With PBEsol+DMFT, we obtain for Li14MnCuO9 (P3) a maximum long-time d-shell magnetic moment in the paramagnetic phase of 4.694 Bohr magnetons and a largest instantaneous d-shell moment m_inst of 4.723 Bohr magnetons.
Calculations on Cr4PdAlS8 (F-43m) (spins tetrahedral) with DFT (PBEsol) yield a ⟨dNN⟩ of 2.305 Å.
With r2SCAN+D3(BJ), we obtain for C3H3BrN2S3 (P2_1/m) (-1.5% biaxial strain in the (001) plane) a lattice parameter a of 6.923 Å, a b-axis lattice constant of 6.701 Å, a unit cell dimension c of 8.346 Å, a density of 2.115 g/cc, a ⟨dNN⟩ of 1.379 Å and a shortest bond length from S to its first coordination sphere of 1.635 Å.
Calculations on Hf2CTe (P63/mmc) with DFT (PBEsol) (remark: without LO-TO splitting) yield an ω_max(Γ) of 557 cm-1.
Calculations on TiRu2Al5 (Pmmm) with DFT-LDA yield a V/N of 13.9 Å³ per atom.
Calculations on ScTiPd6 (P4/mmm) (+1% biaxial strain in the (001) plane) with DFT (PBEsol) (remark: doubtful) yield a DOS within ~0.2 eV of EF of 0.517 states/eV per atom.
Calculations on Mn2IrO4 (Imma) (Imma order with 62% unlike pairs) with v2-sregTM (remark: not the ground state) yield a net magnetization of 1.05 Bohr magnetons per atom.
Calculations on TiTaNiAl5 (P2) with DFT (PBEsol) yield a DOS within ~0.2 eV of EF of 0.666 states/eV per atom.
Calculations on HgMg3S4 (R3m) with GAM yield a V/N of 24.1 Å³ per atom.
With HSE06 hybrid DFT, we obtain for triclinic CaGe2O5 (at 3 GPa) a relative volume change of -2.394 %.
Calculations on TiAu2 (I4/mmm) (+0.75% biaxial strain in the (110) plane) with DFT (PBEsol) yield a net magnetization of 0.11 Bohr magnetons per atom.
With SevenNet-0 (machine-learned potential), we obtain for BaSmFe2O5 (P4/mmm) a lowest zone-center optical phonon frequency (negative if imaginary) of -155.4 cm-1.
In the lab, unstrained Cu (Fm-3m) shows a band gap of 0 eV (a metal, no gap). Calculations on hcp Cu (P63/mmc) (+3% biaxial strain in the (0001) plane) with HSE06 hybrid DFT yield a theoretical bandgap energy of 0.00 eV.
Calculations on Mn6C2O (Cmmm) with r2SCAN meta-GGA yield a formation enthalpy of -0.35 eV atom⁻¹.
Calculations on Ca2Pd3As (R-3m) (on the lattice of Ca2Ni3As) with WC yield a theoretical bandgap energy of 0.00 eV.
With DFT (PBEsol), we obtain for Nb3Si5C8 (P3m1) (at 4 GPa) a V/N of 11.5 Å³ per atom.
Calculations on Au12In3Sn (P4/mmm) with HSE06 hybrid DFT yield a formation enthalpy of -0.10 eV atom⁻¹.
Calculations on ordered Sc0.25In0.75N (Pm-3m) with HSE06 hybrid DFT yield a theoretical lowest direct band-gap energy E_dir of 1.783 eV.
With r2SCAN meta-GGA, we obtain for Ag2Te3 (Fdd2) (remark: doubtful: the gap is so narrow that the bands may be crossed or inverted) a theoretical lowest direct band-gap energy E_dir of 0.504 eV.
With HSE06 hybrid DFT, we obtain for Ta4ReWMnFe (Pmm2) a DOS within ~0.4 eV of EF of 0.456 states/eV per atom, a spin polarization around the Fermi energy of 1.98 % and a max. atomic spin moment ms of 2.923 Bohr magnetons.
With PET-OMat-S (machine-learned potential), we obtain for RuPd3Co2Si3 (Amm2) a lowest zone-center optical phonon frequency (negative if imaginary) of 86.79 cm-1.
With MEAM (force field), we obtain for Mn4Fe3Ni (I4/mmm) a C44 of 105.5 GPa, an isotropic Poisson ratio (VRH) of 0.319, a polycrystalline longitudinal sound velocity of 5.554 km s⁻¹, a transverse acoustic velocity vT in polycrystalline form of 2.863 km s⁻¹ and a Debye temperature derived from elastic moduli of 417.7 K.
Measurements on PuSb (Fm-3m) find a net moment of 0.335 μB/atom (by magnetisation measurements). With DFT (PBEsol), we obtain for NaCl-type plutonium antimonide a net magnetization of 2.51 Bohr magnetons per atom.
Calculations on Cd3Zn3Se5Te (P3m1) with Stillinger-Weber (force field) (remark: without LO-TO splitting) yield an ω_max(Γ) of 316 cm-1.
With PBEsol+DMFT, we obtain for Y2TiMoCSi2 (Cm) (Cm order with 33% unlike pairs) a maximum long-time d-shell magnetic moment in the paramagnetic phase of 0.531 Bohr magnetons, a largest instantaneous d-shell moment m_inst of 1.734 Bohr magnetons and a quasiparticle mass renormalization of 1.285.
Calculations on RbCl2 (I4/mmm) (+1.5% biaxial strain in the (110) plane) with HISS yield a CBM effective mass of 1.38 m0.
Calculations on BaNb3O8 (P2_1/m) (on the lattice of BaV3O8) with DFT (PBEsol) yield a DOS within ~0.4 eV of EF of 0.280 states/eV per atom.
With DFT (PBEsol), we obtain for TiTaCu5Pt (Pmm2) (-3.6% biaxial strain in the (001) plane) a V/N of 12.9 Å³ per atom.
As measured, Sc3InN (Pm-3m) has a volume of 17.60 Å³/atom (diffraction). With HSE06 hybrid DFT, we obtain for inverse perovskite Sc3InN a V/N of 17.7 Å³ per atom.
Calculations on NiAl3 (Pmmm) (-1.6% biaxial strain in the (001) plane) with DFT (PBEsol) yield a V/N of 13.8 Å³ per atom.
Calculations on NbRh3 (P6_3/mmc) with WC (remark: doubtful: it includes the strain energy of another functional's geometry) yield a formation enthalpy of -0.55 eV atom⁻¹.
Calculations on Ca2AuC (Cmcm) with r2SCAN meta-GGA yield a theoretical bandgap energy of 0.00 eV.